Formula & Space group & Functional & Remark & Volume [Å³ per atom] & observed \\
\hline
LaZnGa$_{3}$ & I-4m2 & PBEsol & doubtful: it relaxed to a cell whose proportions differ from the given one's by over 8% & 19.2 & - \\
BaCa$_{5}$As$_{6}$ & Amm2 & PET-OMat-S (machine-learned potential) & - & 28.6 & - \\
gadolinium disilicate & P2$_{1}$/c & PBEsol & - & 13.2 & Gd2Si2O7 (P-1): volume 12.29 Å³/atom (diffraction) \\
RuPtZnAl & F-43m & PET-MAD-S 1.6 (machine-learned potential) & - & 13.6 & - \\
BaSrSI$_{2}$ & P1 & r2SCAN+D3(BJ) & - & 39.9 & - \\
CrMoPt$_{6}$ & P-6m2 & vdW-DF-C09 & - & 14.8 & - \\
Ag$_{2}$HgGeSe$_{2}$Te$_{2}$ & Fmm2 & PBEsol & - & 28.5 & - \\
CuAgBrCl3 & P1 & r2SCAN+D3(BJ) & - & 23.4 & - \\
AlTiTaO6 & P42nm & SevenNet-0 (machine-learned potential) & - & 10.6 & - \\
A15 Mo$_{3}$Ge & - & SevenNet-l3i5 (machine-learned potential) & - & 15.3 & - \\
Pd$_{7}$Al$_{3}$ & C2/m & MEAM (force field) & - & 13.8 & - \\
InBiS2 & Cm & LDA & - & 25.0 & - \\